{"formula": "cubic Al1 Ca3 O1", "sg": "Pm-3m, no. 221", "case": "uniaxial strain ∥ [110]: +1%", "xc": "r²SCAN", "lowest optical phonon at the zone centre (negative if imaginary) [cm⁻¹]": 148.0}
{"formula": "triclinic In2 Mg1 Se6 Zn2", "sg": "P1, no. 1", "xc": "PBEsol", "volume [Å³/atom]": 25.8}
{"formula": "AcBr2I", "sg": "Cmcm", "case": "+3% uniaxial strain along [010]", "xc": "r²SCAN", "lattice constant a [Å]": 4.691, "lattice constant b [Å]": 12.69, "lattice constant c [Å]": 9.540, "density [g/cm³]": 6.008, "mean distance to the nearest neighbour [Å]": 3.234, "shortest distance from Br to its first shell of neighbours [Å]": 3.184}
{"formula": "trigonal C6 Hf2 Mo3 V1", "sg": "P3m1, no. 156", "case": "at the lattice parameters of Hf2Ta3VC6", "xc": "r²SCAN", "density of states within about 0.4 eV of the Fermi level [states/eV per atom]": 0.458}
{"formula": "gamma-TaNO", "case": "-2.4% (001) biaxial strain, out-of-plane dimension fixed", "experiment": "unstrained TaNO (C2/m): smallest direct gap = 2.59 eV (powder, optical)", "xc": "DD-r2SCANH", "computed smallest direct gap [eV]": 3.981}
{"formula": "triclinic Nb1 Ta8 Zr1", "sg": "P-1, no. 2", "xc": "MACE-MPA-0 (machine-learned potential)", "volume [Å³/atom]": 18.7}
{"formula": "hexagonal Ga1 In1 Ti4", "sg": "P-6m2, no. 187", "xc": "LAK", "remark": "doubtful: it includes the strain energy of another functional's geometry", "energy of formation [eV/atom]": -0.22}
{"formula": "tetragonal Br1 Ca1 Cl1 O2 Sr2", "sg": "I4mm, no. 107", "xc": "PBEsol", "shear modulus (Hill average) [GPa]": 26.95, "Young's modulus (Hill average) [GPa]": 69.80, "elastic constant C11 [GPa]": 136.0, "elastic constant C12 [GPa]": 45.10, "elastic constant C13 [GPa]": 22.48}
{"formula": "tetragonal Al2 Ba1 Cd2", "sg": "I4/mmm, no. 139", "xc": "PBEsol", "bulk modulus [GPa]": 49}
{"formula": "orthorhombic As1 B1 Ga3 P3", "sg": "Amm2, no. 38", "xc": "PBEsol", "longitudinal speed of sound in a polycrystal [km/s]": 6.295, "transverse speed of sound in a polycrystal [km/s]": 3.725, "elastic Debye temperature [K]": 465.6}
{"formula": "monoclinic Hf1 S6 Sn1 Zr1", "sg": "Cm, no. 8", "case": "-1% equibiaxial strain in (001)", "xc": "rVV10", "volume [Å³/atom]": 23.1}
{"formula": "cubic In2 Pd1", "sg": "Fm-3m, no. 225", "xc": "LDA", "remark": "without LO-TO splitting", "top optical phonon [cm-1]": 162}
{"formula": "orthorhombic Mo1 V1", "sg": "Cmmm, no. 65", "xc": "HSE06", "remark": "doubtful: it includes the strain energy of another functional's geometry", "energy of formation [eV/atom]": -0.12}
{"formula": "tetragonal Ge2 Hf1 Ni2 Pd1", "sg": "P4mm, no. 99", "case": "+2% equibiaxial strain in (001)", "xc": "HISS+SOC", "density of states within about 0.2 eV of the Fermi level [states/eV per atom]": 0.570}
{"formula": "In2Se5S", "sg": "P1", "xc": "HSE06+D3(BJ)", "lowest optical phonon at the zone centre (negative if imaginary) [cm⁻¹]": 38.68}
{"formula": "trigonal Al2 Sc1 Si2", "sg": "P-3m1, no. 164", "xc": "LAK", "computed band gap [eV]": 0.00}
{"formula": "Cs2MgI2Cl2", "sg": "I4/mmm", "case": "-1.5% uniaxial strain along [100]", "xc": "HISS", "volume [Å³/atom]": 37.0}
{"formula": "tetragonal Ag2 Ge1 Si1 Sr1", "sg": "I4mm, no. 107", "xc": "PET-OMat-S (machine-learned potential)", "bulk modulus [GPa]": 63}
{"formula": "monoclinic Ag2 Pt3", "sg": "C2/m, no. 12", "xc": "PBEsol", "volume [Å³/atom]": 15.5}
{"formula": "monoclinic Cd1 Hg1 S1 Te1", "sg": "Cm, no. 8", "case": "[010], [001] shear strain component = +2.4%", "xc": "PBEsol", "energy relative to the unstrained cell [meV/atom]": 0.837, "shear stress [GPa]": 0.379}
{"formula": "cubic Al1 Ca1 Zn1", "sg": "F-43m, no. 216", "xc": "PBEsol", "volume [Å³/atom]": 23.1}
{"formula": "HfRuI6", "sg": "P-31m", "case": "+1.5% biaxial strain in the (0001) plane", "xc": "r2SCAN+D3(BJ)", "remark": "without LO-TO splitting", "top optical phonon [cm-1]": 198}
{"formula": "YNbO4", "sg": "P2/c", "case": "-1.2% uniaxial strain along [100]", "xc": "r²SCAN", "energy relative to the unstrained cell [meV/atom]": 1.365, "uniaxial stress, positive in tension [GPa]": -2.963}
{"formula": "face-centered cubic iridium", "case": "uniaxial strain ∥ [110]: -0.8%", "experiment": "unstrained Ir (Fm-3m): volume = 14.15 Å³/atom (diffraction)", "xc": "rMS-RPBEl", "volume [Å³/atom]": 13.9}